DFT results

When Hf$_2$Ti$_2$N$_3$ (space group #166) is calculated with DFT-r2SCAN, the mean atomic volume is 12.0 Å³ per atom.
We ran DFT-r2SCAN on CaF2-type cobalt disilicide (without spin polarization) and found that its mean atomic volume is 12.5 Å³ per atom. Measurements on CoSi2 (Fm-3m) find a volume of 12.87 Å³/atom (diffraction).
We ran r²SCANh on lead(II) sulfide (space group #130) and found that its mean atomic volume is 27.5 Å³ per atom. When PbS (Fm-3m) is measured, the volume is 25.91 Å³/atom (150 K, diffraction).
We ran DFT-r2SCAN on TcSn$_{15}$Ge$_{31}$Si$_{16}$O (space group #1) and found that its mean atomic volume is 24.1 Å³ per atom.
We ran r²SCAN+U on potassium ferrite (space group #15) and found that its mean atomic volume is 17.7 Å³ per atom. When KFeO2 (Pbca) is measured, the volume is 15.55 Å³/atom (diffraction).
When MgCdZnF$_6$ (space group #102) is calculated with DFT-r2SCAN, the mean atomic volume is 12.5 Å³ per atom.
When ordered In$_{0.9375}$Ga$_{0.0625}$N (space group #217) is calculated with r²SCAN+rVV10, the mean atomic volume is 15.2 Å³ per atom.
We ran DFT-r2SCAN on lanthana (space group #167) and found that its mean atomic volume is 17.6 Å³ per atom. Measurements on La2O3 (Ia-3) find a volume of 18.62 Å³/atom (diffraction).
We ran r²SCAN+rVV10 on GeS (space group I41/acd) and found that its mean atomic volume is 27.0 Å³ per atom. In the lab, GeS (Pnma) shows a volume of 20.54 Å³/atom (diffraction).
We ran r²SCANh on LiBa3LaSi2N6 (space group Cc) and found that its mean atomic volume is 17.5 Å³ per atom.
We ran r²SCAN+U+rVV10 on Li$_2$Ni$_4$O$_5$ (space group #186) and found that its mean atomic volume is 8.7 Å³ per atom.
When Lu$_8$Si$_4$O$_{19}$(O$_2$) (space group #1) is calculated with PBE0, the mean atomic volume is 12.8 Å³ per atom.
When K$_2$Ca$_3$Co$_8$Ge$_8$ (space group #139) is calculated with r²SCAN+rVV10, the mean atomic volume is 18.9 Å³ per atom.
When Ni$_3$Ru$_2$Al$_6$ (space group #71) is calculated with DFT (LDA), the mean atomic volume is 12.7 Å³ per atom.
When Ta$_2$CSb$_2$ (space group #164) is calculated with DFT-r2SCAN, the mean atomic volume is 19.7 Å³ per atom.
We ran DFT-r2SCAN on ZnBeS2 (space group Pna21) and found that its mean atomic volume is 16.8 Å³ per atom.
We ran DFT-r2SCAN on KHgF$_3$ (space group #161) and found that its mean atomic volume is 17.4 Å³ per atom. Experimentally, KHgF3 (Cmmm) has a volume of 17.15 Å³/atom (diffraction).
When BaBi7V8O32 (space group P1) is calculated with DFT-r2SCAN, the mean atomic volume is 13.6 Å³ per atom.
When AuHf$_7$O$_{16}$ (space group #1) (without spin polarization) is calculated with DFT-r2SCAN, the mean atomic volume is 11.2 Å³ per atom.
We ran DFT-r2SCAN on Ir$_2$Ga (space group #6) and found that its mean atomic volume is 14.1 Å³ per atom.
We ran DFT-r2SCAN on TiCuGaGe (space group Pmmm) and found that its mean atomic volume is 14.4 Å³ per atom.
We ran r²SCAN+rVV10 on CsMg5H11 (space group P21) and found that its mean atomic volume is 12.2 Å³ per atom.
When beryllium sulfide (space group #9) is calculated with DFT-r2SCAN, the mean atomic volume is 15.3 Å³ per atom.
We ran DFT-r2SCAN on Cu8Ir4Te7I8 (space group P3m1) and found that its mean atomic volume is 28.3 Å³ per atom.
We ran DFT-r2SCAN on YRh$_6$As$_4$ (space group #187) and found that its mean atomic volume is 15.5 Å³ per atom.
We ran DFT-r2SCAN on Hg$_2$Ta$_2$O$_7$ (space group #15) and found that its mean atomic volume is 13.1 Å³ per atom.
When SrPr$_2$Lu$_2$O$_7$ (space group #4) is calculated with DFT-r2SCAN, the mean atomic volume is 15.4 Å³ per atom.
When Ga$_2$Ti$_4$N$_3$ (space group #166) is calculated with DFT-r2SCAN, the mean atomic volume is 12.0 Å³ per atom.
We ran r²SCAN+rVV10 on Al5As3S3 (space group P3m1) and found that its mean atomic volume is 21.5 Å³ per atom.
We ran DFT-HSE06 on K$_{15}$Ga$_7$Al$_8$O$_{28}$(NH$_2$)F$_3$ (space group #1) and found that its mean atomic volume is 15.0 Å³ per atom.
When rhombohedral NbMn2YO6 (space group #146) is calculated with DFT-r2SCAN, the mean atomic volume is 12.3 Å³ per atom.
We ran r²SCAN+rVV10 on CsSi$_3$P$_2$ (space group #43) and found that its mean atomic volume is 24.3 Å³ per atom.